Computed values

When HgMg2O3 (P2/m) is calculated with PBEsol, the V/N is 11.3 Å^3/atom. When EuRh2 (Fd-3m) (-3.6% biaxial strain in the (001) plane) is calculated with PBEsol, the V/N is 17.1 Å^3/atom. When unstrained EuRh2 (Fd-3m) is measured, the volume is 17.73 Å³/atom (diffraction). We ran rVV10 on GeTe (I4/mmm) and found that its V/N is 29.2 Å^3/atom. Experimentally, GeTe (Fm-3m) has a volume of 27.27 Å³/atom (diffraction). We ran rev-vdW-DF2 on ordered Nb0.5Ta1.5C (C2/m) and found that its V/N is 13.8 Å^3/atom. We ran r2SCAN on Ru3Ir4 (I4/mmm) and found that its V/N is 14.0 Å^3/atom. When CoLaRuSi2 (I-4m2) is calculated with LDA, the V/N is 16.1 Å^3/atom. We ran PBEsol on AuAgNi2In (R3m) and found that its V/N is 15.3 Å^3/atom. When MoRu4V5 (P4/mmm) is calculated with optPBE-vdW, the V/N is 13.8 Å^3/atom. When AlNi2Ti (Fm-3m) is calculated with r2SCAN, the V/N is 12.5 Å^3/atom. We ran PBEsol on TiNiAl (P63/mmc) and found that its V/N is 13.5 Å^3/atom. We ran PBEsol on ordered In0.25Sc0.75N (R3m) and found that its V/N is 14.5 Å^3/atom. When SbSc2 (P4/nmm) is calculated with OFR2, the V/N is 22.7 Å^3/atom. In the lab, it shows a volume of 23.09 Å³/atom (293 K, diffraction). When SnGe (P63mc) is calculated with PBEsol, the V/N is 28.5 Å^3/atom. We ran PBE on CoFe3Pr2Si4 (P4mm) and found that its V/N is 15.8 Å^3/atom. When NiPd4 (R-3m) (spins alternating (0001) planes) is calculated with r2SCAN, the V/N is 14.3 Å^3/atom. When O3Sr2Y (P-3m1) (P-3m1 order with 33% unlike pairs) is calculated with PBEsol, the V/N is 15.4 Å^3/atom. When Cu3NiPdSc (R3m) (+0.5% biaxial strain in the (0001) plane) is calculated with PET-OMat-S (machine-learned potential), the V/N is 13.6 Å^3/atom. We ran PBEsol on N7Ru3Ti2Zr2 (R3m) (-0.5% biaxial strain in the (0001) plane) and found that its V/N is 10.1 Å^3/atom. When Ca8Co (Fm-3m) (-0.75% uniaxial strain along [110]) is calculated with GAM, the V/N is 37.5 Å^3/atom. When ordered Zn0.8Hg0.2O (C2/m) is calculated with PBEsol, the V/N is 10.8 Å^3/atom. We ran PBEsol on Nb11Ta (Cmmm) and found that its V/N is 17.5 Å^3/atom. We ran r2SCAN+D3(BJ) on Ge2NbRu4Si2Zr2 (Immm) and found that its V/N is 15.5 Å^3/atom. We ran MACE-MPA-0 (machine-learned potential) on Mg2Se4Sn (Fd-3m) and found that its V/N is 25.6 Å^3/atom. We ran PET-MAD-S 1.6 (machine-learned potential) on Ag2BiGaSe4 (P-1) (P-1 order) and found that its V/N is 26.7 Å^3/atom.